{"compound": "Pb5GeO8", "space_group": "P-1", "system": "-1% biaxial strain in the (001) plane", "method": "r²SCAN+rVV10", "volume [Å3/atom]": 15.8}
{"compound": "HfPd", "space_group": "Pmma", "method": "PBEsol", "volume [Å3/atom]": 17.5}
{"compound": "monoclinic In6NP3As2", "space_group": "Pm, #6", "method": "PBEsol", "volume [Å3/atom]": 24.3}
{"compound": "PtO", "space_group": "P42/m", "method": "OFR2", "volume [Å3/atom]": 12.0, "experimental value": "PtO (P42/mmc): volume = 12.34 Å³/atom (diffraction)"}
{"compound": "trigonal ordered Mg0.25Cd0.25Hg0.5S", "space_group": "P3m1, #156", "method": "r²SCAN", "volume [Å3/atom]": 25.1}
{"compound": "monoclinic Ag2CdSiSTe3", "space_group": "Cm, #8", "system": "ordering with Cm symmetry, 50% of pairs unlike", "method": "PBEsol", "volume [Å3/atom]": 28.1}
{"compound": "monoclinic BaZrSnO5", "space_group": "C2/c, #15", "method": "PBEsol", "volume [Å3/atom]": 16.0}
{"compound": "monoclinic ordered SrAuIn0.5Ga2.5", "space_group": "C2, #5", "method": "PBEsol", "volume [Å3/atom]": 21.5}
{"compound": "chalcopyrite ZnSnAs2", "method": "LDA", "volume [Å3/atom]": 24.5, "experimental value": "volume = 25.04 Å³/atom (diffraction)"}
{"compound": "orthorhombic MnFe3Co3", "space_group": "Fmm2, #42", "method": "PBEsol", "volume [Å3/atom]": 10.9}
{"compound": "rhombohedral ordered Mg0.2Zn0.8S0.6Se0.4", "space_group": "R3m, #160", "method": "HSE12", "volume [Å3/atom]": 21.7}
{"compound": "triclinic C23H11F5O2S2", "space_group": "P-1, #2", "system": "under 1 GPa pressure", "method": "rVV10", "volume [Å3/atom]": 9.9, "experimental value": "C23H11F5O2S2 (P-1) at ambient pressure: volume = 11.21 Å³/atom (293 K, diffraction)"}